Simulation summary

| compound | space group | system | theory | remark | result | measured |
|---|---|---|---|---|---|---|
| tetragonal BaO2 | I4/mmm | +3% uniaxial strain along [110], other dimensions held | DFT-r2SCAN | - | electron band mass 0.58 m0 | - |
| HfSeTe | P2/m | +2.4% [100] uniaxial strain | PBE+D3(BJ) | - | V/N 27.2 Å3/atom | - |
| gallium monoselenide | - | free-standing 2D crystal | DFT-r2SCAN | - | ionization potential (IP) 6.10 eV | - |
| KAgBr2 | P-3m1 | at 1 GPa | DFT-r2SCAN | - | lattice parameter a 4.239 Å; lattice parameter c 7.288 Å; ρ_calc 4.490 g/cm³; mean nearest-neighbour distance 2.981 Å; shortest K–X distance (X in the first shell) 3.213 Å; longest center-to-vertex distance in the K coordination polyhedron 3.644 Å | - |
| gallium monotelluride | - | free-standing 2D crystal | r²SCAN+SOC | - | average in-plane Young's modulus Y2D 62.70 N/m | - |
| Ge₃Si₂Sn | I4̄m2 | biaxial ε∥ = -1.5%, (001) plane | DFT-PBE | - | strain-induced change in total energy 4.247 meV per atom; mean in-plane stress (negative in compression) -1.894 GPa | - |
| As₂NiPr₂ | P6₃/mmc | - | DFT-PBE | - | lattice parameter a 4.207 Å; lattice parameter c 15.17 Å | - |
| Bi₂SeTe₂ | - | free-standing 2D crystal, +1% in-plane uniaxial strain perpendicular to the shortest lattice vector | CHGNet 0.3.0+D3(BJ) (machine-learned potential) | - | strain-induced change in total energy 0.061 meV per atom; uniaxial membrane stress (negative in compression) 0.066 N/m | - |
| vaterite calcium carbonate (Ama2 model) | - | at p = 10 GPa | DFT-PBE | - | static dielectric constant κ 8.0 | CaCO3 (calcite, R-3c) at ambient pressure: static permittivity 8 |
| AgO₂Sb | Pmc2₁ | - | DFT (LDA) | - | electron band mass 0.30 m0 | - |
| ordered Ge₀.₁Si₀.₉ | I4̄ | - | MACE-MPA-0 (machine-learned potential) | - | Hill shear modulus 47.97 GPa; polycrystalline Young's modulus (Hill) 121.0 GPa; C11 137.8 GPa; C12 51.72 GPa; C13 63.74 GPa; C33 125.1 GPa | - |
| ordered Sr₀.₅Ca₀.₅RuO₃ | Amm2 | -3% [010] uniaxial strain | DFT-PBE | - | density of electronic states g(E) within roughly 0.2 eV on either side of the Fermi level 0.730 states/eV per atom | - |
| ordered Sc₀.₅In₀.₅N | R3̄m | biaxial ε∥ = -2.4%, (0001) plane | DFT (LDA) | - | strain-induced change in total energy 20.49 meV per atom; mean in-plane stress (negative in compression) -12.14 GPa | - |
| B₄LaRu₆Th | P6/mmm | - | DFT (LDA) | - | density of electronic states g(E) within roughly 0.4 eV on either side of the Fermi level 0.713 states/eV per atom | - |
| orthorhombic tin(II) selenide | Pnma | biaxial ε∥ = +2.4%, (100) plane | DFT-PBEsol | - | electron band mass 0.19 m0 | - |
| CuAu-ordered GaP₀.₅As₀.₅ | - | biaxial ε∥ = -0.5%, (001) plane | RPBE | - | computed Eg (direct) 0.961 eV | GaP0.5As0.5 (alloy, F-43m): smallest direct gap 2.04 eV (polycrystal, 1e+17 carriers per cm³, 300 K, electroreflectance) |
| Cd₂PbS₃ | Cc | chemically ordered, P1 | MACE-MPA-0 (machine-learned potential) | - | formation energy per atom -0.52 eV per atom | - |
| HfS₄V | I4̄m2 | at p = 5 GPa | DFT-PBEsol | - | lattice parameter a 4.790 Å; lattice parameter c 9.224 Å; ρ_calc 5.612 g/cm³; mean nearest-neighbour distance 2.373 Å | - |
| anatase-type zirconium oxide | - | +3% [001] uniaxial strain | rigid-ion Morse (force field) | - | V/N 14.5 Å3/atom | unstrained ZrO2 (P21/c): volume 11.88 Å³/atom (diffraction) |
| SSeSn | P3̄m1 | - | PBE0@PBE | - | computed energy gap 2.07 eV | SSeSn (alloy, P-3m1): band gap 1.59 eV (nanostructure, diffuse reflectance) |
| aluminium antimonide | - | +1% [111] uniaxial strain | DFT-PBEsol | doubtful: the k-points may have missed a band edge, or a crossing of bands | electron band mass 0.34 m0 | unstrained AlSb (zincblende, F-43m): electron mass 0.39 m_e |
| BiO₆Pb₂Ta | P4/mmm | - | DFT-PBEsol | - | ρ_calc 9.969 g/cm³; mean nearest-neighbour distance 2.222 Å; lattice parameter a 4.210 Å; lattice parameter c 8.461 Å; average of the 2 shortest interatomic distances from the Ta site 1.925 Å | - |
| Ge₂S₃Sb₂Se₂ | P3m1 | - | rev-vdW-DF2 | doubtful: the gap is so narrow that the bands may be inverted | electron band mass 0.19 m0 | - |
| B₃N₄Sb | Pmm2 | - | PBE+D3(BJ) | - | ρ_calc 3.333 g/cm³; mean nearest-neighbour distance 1.481 Å; lattice parameter a 2.638 Å; unit-cell edge length b 6.461 Å; lattice parameter c 6.144 Å; average of the 3 shortest interatomic distances from the Sb site 2.233 Å | - |
| cubic lanthanum aluminum oxide | - | biaxial ε∥ = +2%, (001) plane | DFT-PBE | - | V/N 11.4 Å3/atom | unstrained LaAlO3 (Pm-3m): volume 11.11 Å³/atom (diffraction) |
| As₂Co₄Lu | Pmn2₁ | - | DFT-PBE | - | magnetization M 0.00 μ_B/atom | - |
| 21R-SiC | R3m | +0.75% uniaxial strain along [0001] | PET-OMat-S (machine-learned potential) | - | V/N 10.5 Å3/atom | unstrained SiC (P3m1): volume 10.33 Å³/atom (diffraction) |
| Mg3ZnO4 | R3m | +2% biaxial strain in the (0001) plane | DFT-PBE | - | computed energy gap 2.23 eV | - |
| ordered WS₁.₇₅Se₀.₂₅ | P3m1 | +1% biaxial strain parallel to (0001), zero out-of-plane strain | PBE+D3(BJ) | doubtful | electron band mass 0.45 m0 | - |
| L10 iron palladium | - | AFM, alternating (100) planes | DFT-PBEsol | - | density of electronic states g(E) within roughly 0.4 eV on either side of the Fermi level 1.090 states/eV per atom; largest on-site spin moment 2.886 Bohr magnetons; ΔE relative to the FM-initialized calculation 96.65 meV per Fe atom | FePd (P4/mmm): ordered moment 3.01 μB (for Fe, extrapolated from room temperature to 0 K, by neutron diffraction) |
| InS | Fm-3m | - | DFT-PBEsol | - | density of electronic states g(E) within roughly 0.2 eV on either side of the Fermi level 0.490 states/eV per atom; mean carrier speed at the Fermi energy 7.774 10⁵ m/s | - |
| O₁₂ReTeW₂ | Pmmm | - | DFT-r2SCAN | - | computed energy gap 0.00 eV | - |